We ran hybrid DFT (HSE06) on tetragonal MgBa8 (I4/mmm, no. 139) (remark: doubtful: it includes the strain energy of another functional's geometry) and found that its formation energy is 0.0 eV/atom.
We ran PET-MAD-S 1.6 (machine-learned potential) on the (001) face of monoclinic Ta3Li2N5 (C2/m, no. 12) (9.6 Å thick layer) (remark: doubtful: the cell's symmetry or starting geometry may have kept it from a lower structure) and found that its surface energy is 2.1 J/m2.
We ran BEEF-vdW on cubic ZnMnIn2F6 (Fm-3m, no. 225) and found that its largest spin moment on one atom is 4.577 μB.
We ran r2SCAN+SOC on the (10-10) face of hexagonal CuAu2Y3Mg3 (P-62m, no. 189) (19.6 Å thick layer) and found that its work function is 3.2 eV.
We ran hybrid DFT (HSE06) on a slab model of the (110) surface of AlRu4Ta2Ti (roughly 9 Å in thickness, outermost Al sites occupied by Ir) and found that its theoretical band gap is 0.0 eV.
When the (110) face of orthorhombic TaZrHf2Si2 (Fmm2, no. 42) (6.7 Å thick layer) is calculated with DFT (r2SCAN), the mean distance to the nearest neighbour is 2.677 Å, the distance between the film's outermost nuclei is 5.465 Å and the shortest distance between two atoms is 2.569 Å.
When a Pd dopant on a Ni site (Pd(Ni)) in hexagonal InNi3 (P63/mmc, no. 194) (substituted fraction x = 1/18) is calculated with DFT (r2SCAN), the lattice constant a is 5.318 Å, the lattice constant c is 4.208 Å, the mean distance from the doped site to its 12 nearest neighbours is 2.661 Å and the change in volume per atom is 1.681 %.
When a Ga dopant on a Zn site (Ga(Zn)) in tetragonal In2ZnTi (P4/mmm, no. 123) (substituted fraction x = 1/8) is calculated with DFT (PBEsol), the density of states within about 0.4 eV of the Fermi level is 0.443 states/eV per atom.
When neutral interstitial Al (Al(i)) in cubic Al2Ru3La5 (I213, no. 199) (40 atoms per supercell) is calculated with DFT (r2SCAN), the largest shift of a host atom is 1.498 Å.
We ran DFT (r2SCAN) on a neutral Fe vacancy (V(Fe)) in tetragonal Ni7Fe (I4/mmm, no. 139) (32 atoms per supercell) and found that its mean outward shift of the defect site's first shell of neighbours is -0.027 Å and its largest shift of a host atom is 0.038 Å.
We ran r2SCAN+rVV10 on a Cr dopant on a Mg site (Cr(Mg)) in antifluorite dimagnesium germanide (Fm-3m, no. 225) (substituted fraction x = 1/32) and found that its net spin moment of the cell is 4 μB and its largest spin moment on one atom is 3.916 μB.
We ran SG4 on an In dopant on a Mg site (In(Mg)) (next to 2 Ga, 8 Mg and 2 Zn) in orthorhombic GaZnMg6 (Fmmm, no. 69) (substituted fraction x = 1/24) (remark: doubtful: it includes the strain energy of another functional's geometry) and found that its substitution energy is -0.1 eV.
When Hf substituting for Zr (8-fold site) in Zr5Pt3 (P63/mcm) (1 in 20) is calculated with HISS, the density of states within about 0.4 eV of the Fermi level is 0.553 states/eV per atom.
We ran vdW-DF2 on a neutral F vacancy (V(F)) in orthorhombic BiSF (Pnma, no. 62) (24 atoms per supercell) and found that its theoretical widest gap near the Fermi level is 1.245 eV and its theoretical gap between filled and empty levels is 0.000 eV.
When the (001) face of orthorhombic TlO4Br (Pnma, no. 62) (11.4 Å thick layer) is calculated with MS0, the ionization potential is 7.8 eV.
When monoclinic Pt2PdGe4 (P2/m, no. 10) is calculated with MACE-MPA-0 (machine-learned potential), the highest zone-centre vibration of the computed cell is 215.2 cm⁻¹ and the energy of mixing from Pt3Ge4 and Pd3Ge4 in the R-3m structure is 3.282 meV/atom.
Experimentally, Rb2CdF4 (I4/mmm) has a = 4.414, c = 13.98 Å (K2NiF4 type). We ran hybrid DFT (HSE06) on Rb2CdF4 (I4/mmm) and found that its lattice constant a is 4.447 Å, its lattice constant c is 14.00 Å, its density is 4.312 g/cm³, its mean distance to the nearest neighbour is 2.369 Å and its shortest distance between two atoms is 2.217 Å.
When Cs3RbAg2PAs (Pm) is calculated with MACE-MPA-0 (machine-learned potential), the volume is 36 Å³/atom.
When a Ga dopant on a Sn site (Ga(Sn)) (site 2 of 2) in tetragonal Sn3Pd12Ca (P4/mmm, no. 123) (substituted fraction x = 1/6) is calculated with MS-PBEl (remark: doubtful: it includes the strain energy of another functional's geometry), the substitution energy is 0.3 eV.
We ran GFN1-xTB (tight binding) on triclinic Ti4CO5 (P-1, no. 2) and found that its density of states within about 0.4 eV of the Fermi level is 1.386 states/eV per atom.
When rhombohedral ordered Sr1.5Ca0.5NH (R-3m, no. 166) is calculated with DFT (r2SCAN), the electron effective mass is 0.60 m_e.
When I substituting for Te in LaAgSeTe (P21/c) (1 in 8) is calculated with hybrid DFT (HSE06) (remark: doubtful: it includes the strain energy of another functional's geometry), the substitution energy is 0.9 eV.
When rhombohedral Ni2RhSc4 (R-3m, no. 166) is calculated with DFT (PBEsol), the lowest optical phonon at the zone centre (negative if imaginary) is 122.2 cm⁻¹.
We ran DFT (r2SCAN) on tetragonal Ru2BaBP (I4mm, no. 107) and found that its lowest optical phonon at the zone centre (negative if imaginary) is 77.90 cm⁻¹.
When orthorhombic Sn8AgCu (C222, no. 21) is calculated with DFT (r2SCAN), the mean distance from Cu to its 8 nearest neighbours is 2.782 Å.
We ran DD-r2SCANH on a neutral Nb vacancy (V(Nb)) in monoclinic NbLi5O5 (C2/c, no. 15) (44 atoms per supercell) and found that its theoretical widest gap near the Fermi level is 3.915 eV, its theoretical gap between filled and empty levels is 3.915 eV, its net spin moment of the cell is 3 μB and its largest spin moment on one atom is 0.742 μB.
We ran DFT (PBEsol) on monoclinic W3Mo3TaNb2 (Cm, no. 8) and found that its density of states within about 0.4 eV of the Fermi level is 0.487 states/eV per atom and its energy of mixing from Nb2TaW6 and Nb2TaMo6 in the C2/m structure is -2.020 meV/atom.
We ran DFT (PBEsol) on orthorhombic Pd4Cu2TiY (Pmm2, no. 25) and found that its volume is 15 Å³/atom.
In experiments on Ag2Ba (Imma), the volume is 27.99 Å³/atom (293 K, diffraction). We ran DFT (r2SCAN) on hexagonal Ag2Ba (P6/mmm, no. 191) and found that its volume is 30 Å³/atom.
When the (100) face of monoclinic Ga2Pt7Ba3 (C2/m, no. 12) (9.2 Å thick layer) is calculated with DFT (PBEsol), the density of states within about 0.2 eV of the Fermi level is 0.483 states/eV per atom.
We ran AK13 on neutral Bi on the Ac site (Bi(Ac)) in monoclinic BiAcNa2Se4 (P2/m, no. 10) (32 atoms per supercell) and found that its theoretical widest gap near the Fermi level is 2.349 eV and its theoretical gap between filled and empty levels is 2.349 eV.
When a Ca dopant on a Ba site (Ca(Ba)) in tetragonal AgBaO2 (P4/mmm, no. 123) (dopant: Ca, 12.5%) is calculated with DFT (PBEsol), the density of states within about 0.4 eV of the Fermi level is 0.205 states/eV per atom.